DFT results

At the HSE level, a Cu dopant on a Mg site (Cu(Mg)) (6-fold site) in majindeite (Mg₂Mo₃O₈) (1 in 4) (remark: doubtful: a label or description may not fit the structure that was computed) shows a computed largest gap near E_F of 1.313 eV and a computed energy of the lowest unoccupied state relative to the highest occupied state of 0.000 eV.

According to optB86b-vdW, an I dopant on a Br site (I(Br)) in YbOBr (P4/nmm) (1 in 8) (remark: doubtful; 4f levels left out) has a computed largest gap near E_F of 3.939 eV.

In experiments on undoped V2O5 (Pmmn), the band gap is 2.2 eV. According to B3PW91, a Mo dopant on a vanadium site (Mo(V)) in B-V₂O₅ (C2/c) (1 in 12) has a computed largest gap near E_F of 1.560 eV, a total spin moment per cell of 1 Bohr magnetons and a highest spin moment of any atom of 0.763 Bohr magnetons.

At the sX-LDA level, RbCuCl3 (C2/c) (remark: doubtful) shows a computed largest gap near E_F of 4.267 eV.

According to DD-r²SCANH, a neutral Mg vacancy defect (Vac(Mg)) (site 1 of 2) in Mg₂Cd₄SeTe₅ (Pmm2) (24-atom cell) (remark: doubtful: the moment doesn't fit the electron count, so bands are partly filled on this k-mesh) has a computed largest gap near E_F of 1.366 eV, a computed energy of the lowest unoccupied state relative to the highest occupied state of 0.000 eV, a total spin moment per cell of 1.25 Bohr magnetons and a highest spin moment of any atom of 0.221 Bohr magnetons.

In the lab, undoped Mg3V2O8 (Cmce) shows an optical gap of 3.85 eV (fundamental absorption boundary, optical absorption). At the AM05+U level, a W dopant on a vanadium site (W(V)) in Mg₃V₂O₈ (Cmce) (1 in 4) shows a computed largest gap near E_F of 2.321 eV and a computed energy of the lowest unoccupied state relative to the highest occupied state of 1.106 eV.

In the lab, undoped ZnTiO3 (R-3) shows a band gap of 3.06 eV. At the r²SCAN+D3(BJ)-ATM level, an Ag dopant on a Zn site (Ag(Zn)) in ilmenite-type ZnTiO₃ (1 in 8) shows a computed largest gap near E_F of 2.397 eV and a computed energy of the lowest unoccupied state relative to the highest occupied state of 0.000 eV.

In the lab, undoped SnGeS3 (P21/c) shows a band gap of 2.23 eV. At the HSE level, a Br dopant on a S site (Br(S)) (site 2 of 3) in SnGeS₃ (P2₁/c) (1 in 24) shows a computed largest gap near E_F of 1.033 eV, a computed energy of the lowest unoccupied state relative to the highest occupied state of 1.033 eV, a total spin moment per cell of 1 Bohr magnetons and a highest spin moment of any atom of 0.179 Bohr magnetons.

According to HSE, Ga substituting for Si in BeSiSb2 (I-42d) (1 in 8) has a computed largest gap near E_F of 0.815 eV and a computed energy of the lowest unoccupied state relative to the highest occupied state of 0.000 eV.

At the GGA-PBEsol level, a Mo dopant on a Ta site (Mo(Ta)) in Ba₂LuTaO₆ (Fm3̄m) (1 in 4) shows a computed largest gap near E_F of 2.258 eV and a computed energy of the lowest unoccupied state relative to the highest occupied state of 0.000 eV.

According to HSE, the neutral Li interstitial (Liᵢ) in ordered Sr₀.₂Ca₀.₈S (C2/m) (30-atom cell) has a computed largest gap near E_F of 3.416 eV and a computed energy of the lowest unoccupied state relative to the highest occupied state of 0.000 eV.

At the HSE level, a neutral Te vacancy defect (Vac(Te)) (site 2 of 2) in ordered ZnS₀.₄Se₀.₂Te₀.₄ (Cm) (30-atom cell) shows a computed largest gap near E_F of 2.160 eV and a computed energy of the lowest unoccupied state relative to the highest occupied state of 2.160 eV.

According to HSE, La5YO9 (P31m) has a computed largest gap near E_F of 5.282 eV and a computed energy of the lowest unoccupied state relative to the highest occupied state of 5.282 eV.

Experimentally, undoped ZrS3 (P21/m) has an optical gap of 2.0 eV (rounded literature value). At the HSE level, a Zn dopant on a Zr site (Zn(Zr)) in ZrS₃ (P2₁/m) (1 in 8) shows a computed largest gap near E_F of 1.148 eV and a computed energy of the lowest unoccupied state relative to the highest occupied state of 1.148 eV.

At the LDA level, a neutral S vacancy defect (Vac(S)) (site 1 of 3) in ordered Hg₀.₅Zn₀.₅S₀.₇₅Se₀.₂₅ (Pm) (32-atom cell) shows a computed largest gap near E_F of 1.035 eV and a computed energy of the lowest unoccupied state relative to the highest occupied state of 1.035 eV.

At the r²SCAN0 level, a neutral F vacancy in Rb2OsO2F4 (C2/m) (36-atom cell) (remark: doubtful) shows a computed largest gap near E_F of 2.276 eV.

At the HSE level, tetragonal PbTiO3 (P4mm) shows a computed largest gap near E_F of 3.210 eV and a computed energy of the lowest unoccupied state relative to the highest occupied state of 3.210 eV.

According to r²SCAN, a Zn dopant on a Ga site (Zn(Ga)) in InGaTe₃ (P2₁/c) (1 in 8) has a computed largest gap near E_F of 0.963 eV and a computed energy of the lowest unoccupied state relative to the highest occupied state of 0.000 eV.

In the lab, undoped Ag2CdGeS4 (orthorhombic) shows a band gap of 2.32 eV. According to r²SCAN, a Cl dopant on a S site (Cl(S)) (site 1 of 3) in Ag₂CdGeS₄ (Pmn2₁) (1 in 16) has a computed largest gap near E_F of 0.676 eV and a computed energy of the lowest unoccupied state relative to the highest occupied state of 0.000 eV.

At the r²SCAN level, a neutral P-on-Al antisite (next to 1 As and 3 P) in Ga3Al3P4As2 (Cm) (36-atom cell) shows a computed largest gap near E_F of 0.470 eV and a computed energy of the lowest unoccupied state relative to the highest occupied state of 0.470 eV.

At the r²SCAN level, a Ge dopant on an In site (Ge(In)) in Mg₂AgInTe₄ (I4̄2m) (1 in 4) shows a computed largest gap near E_F of 0.653 eV and a computed energy of the lowest unoccupied state relative to the highest occupied state of 0.000 eV.

At the HSE level, a S dopant on an O site (S(O)) (site 2 of 8) in Ga₃AlSiO₈ (Cm) (1 in 16) shows a computed largest gap near E_F of 3.936 eV and a computed energy of the lowest unoccupied state relative to the highest occupied state of 3.936 eV.

Experimentally, WSeS (P3m1) has an optical gap of 1.89 eV (film, 1 layer, 4 K, reflectance contrast and photoluminescence). At the HSE level, a neutral W-on-S antisite in WSeS (P-6m2) (24-atom cell) shows a computed largest gap near E_F of 0.702 eV, a computed energy of the lowest unoccupied state relative to the highest occupied state of 0.702 eV, a total spin moment per cell of 2 Bohr magnetons and a highest spin moment of any atom of 1.842 Bohr magnetons.

According to HSE, ordered Cd₀.₅Zn₀.₅Se₀.₂₅Te₀.₇₅ (P4̄m2) has a computed largest gap near E_F of 1.614 eV and a computed energy of the lowest unoccupied state relative to the highest occupied state of 1.614 eV.